Calculations on TaSiC$_2$ (space group P3m1, #156) with DFT (PBE) (remark: doubtful) yield a density of electronic states g(E) within roughly 0.4 eV on either side of the Fermi level of 0.190 states/eV per atom.
Calculations on TiVW2N2 (space group C2221) with revTPSS yield a density of electronic states g(E) within roughly 0.4 eV on either side of the Fermi level of 0.436 states/eV per atom.
When CuSO4 (Pnma) is measured, the ordered moment is 1 μB (powder, for Cu, neutron diffraction). Calculations on CuSO4 (space group Pmn21) with DFT (PBE) yield a density of electronic states g(E) within roughly 0.4 eV on either side of the Fermi level of 0.369 states/eV per atom, a spin polarization near E$_F$ of -26.36 % and a maximum spin magnetic moment on a single atom of 0.345 μB.
Calculations on Ta3NbC4 (space group Cmmm) with DFT (r2SCAN) yield a density of electronic states g(E) within roughly 0.4 eV on either side of the Fermi level of 0.302 states/eV per atom.
Calculations on Co (space group Fm-3m, #225) (spin polarization neglected) with DFT (PBEsol) yield a density of electronic states g(E) within roughly 0.4 eV on either side of the Fermi level of 2.163 states/eV per atom and an energy difference ΔE relative to the calculation started from ferromagnetic (FM) order of 129.3 meV per Co atom.
With BLYP, we obtain for TaC (space group P6$_3$mc, #186) a density of electronic states g(E) within roughly 0.4 eV on either side of the Fermi level of 0.442 states/eV per atom.
With DFT-LDA, we obtain for MoSTe (space group F-43m, #216) a density of electronic states g(E) within roughly 0.4 eV on either side of the Fermi level of 0.658 states/eV per atom.
With DFT (r2SCAN), we obtain for Sn$_2$GePb$_5$ (space group P3m1, #156) a density of electronic states g(E) within roughly 0.4 eV on either side of the Fermi level of 0.244 states/eV per atom.
With DFT (PBE), we obtain for MnCuAlSn (space group P4mm) (+3.6% biaxial strain in the (001) plane, other dimensions held) a density of electronic states g(E) within roughly 0.4 eV on either side of the Fermi level of 0.543 states/eV per atom and a maximum spin magnetic moment on a single atom of 2.850 μB.
Calculations on orthorhombic TiNiSi (ε_[010] = +3%, uniaxial) with BLYP yield a density of electronic states g(E) within roughly 0.4 eV on either side of the Fermi level of 0.605 states/eV per atom.
With r2SCAN+D3(BJ), we obtain for In$_2$PI (space group P3m1, #156) (pressurized to 6 GPa) a density of electronic states g(E) within roughly 0.4 eV on either side of the Fermi level of 0.210 states/eV per atom.
With DFT (PBEsol), we obtain for Hf$_5$TiC$_2$N$_4$ (space group P-3m1, #164) a density of electronic states g(E) within roughly 0.4 eV on either side of the Fermi level of 0.268 states/eV per atom.
With DFT-LDA, we obtain for Ti6AlSiC4 (space group P-6m2) (remark: doubtful: the average over energy may be far from the value at the Fermi level itself, and can even change the other way) a density of electronic states g(E) within roughly 0.4 eV on either side of the Fermi level of 0.320 states/eV per atom.
With AM05, we obtain for Hf$_2$ZrTaO$_8$ (space group Amm2, #38) (remark: doubtful) a density of electronic states g(E) within roughly 0.4 eV on either side of the Fermi level of 0.321 states/eV per atom.
With DFT (PBE), we obtain for Rh$_2$Sn (space group Pnma, #62) (uniaxial ε_[010] = +2%, ε$_⊥$ = 0) a density of electronic states g(E) within roughly 0.4 eV on either side of the Fermi level of 0.816 states/eV per atom, an energy difference ΔE with respect to the unstrained lattice of 4.126 meV/atom and an applied uniaxial stress (σ > 0 for tension) of 4.410 GPa.
Calculations on pyrite-type PdSe$_2$ (+1.5% biaxial (110) strain at constant perpendicular cell length) with optB86b-vdW yield a density of electronic states g(E) within roughly 0.4 eV on either side of the Fermi level of 0.593 states/eV per atom.
Calculations on MgZn (space group P63/mmc) with DFT (PBEsol) yield a density of electronic states g(E) within roughly 0.4 eV on either side of the Fermi level of 0.333 states/eV per atom.
Calculations on NbSn3Se8 (space group P-6m2) (+2.4% uniaxial strain along [11-20]) with rev-vdW-DF2 yield a density of electronic states g(E) within roughly 0.4 eV on either side of the Fermi level of 0.464 states/eV per atom.
With AM05, we obtain for Co$_6$HfZr$_2$Si$_6$ (space group C2/m, #12) (biaxial ε$_∥$ = -1.6%, (001) plane) a density of electronic states g(E) within roughly 0.4 eV on either side of the Fermi level of 0.555 states/eV per atom.
Calculations on TaMoC$_2$ (space group C2/m, #12) with DFT (PBEsol) yield a density of electronic states g(E) within roughly 0.4 eV on either side of the Fermi level of 0.426 states/eV per atom.
With DFT (r2SCAN), we obtain for Ga$_4$C (space group R-3m, #166) a density of electronic states g(E) within roughly 0.4 eV on either side of the Fermi level of 0.204 states/eV per atom.
With DFT (PBEsol), we obtain for Ti$_2$NbMoAl$_{12}$ (space group Pmmm, #47) a density of electronic states g(E) within roughly 0.4 eV on either side of the Fermi level of 0.301 states/eV per atom.
Calculations on YInSnMoS$_8$ (space group I-4m2, #119) with SCAN (remark: doubtful) yield a density of electronic states g(E) within roughly 0.4 eV on either side of the Fermi level of 0.121 states/eV per atom.
With DFT (r2SCAN), we obtain for ordered Nb$_{0.75}$Ta$_{0.25}$O$_2$ (space group C222, #21) (biaxial ε$_∥$ = +1%, (100) plane) (remark: doubtful) a density of electronic states g(E) within roughly 0.4 eV on either side of the Fermi level of 0.194 states/eV per atom.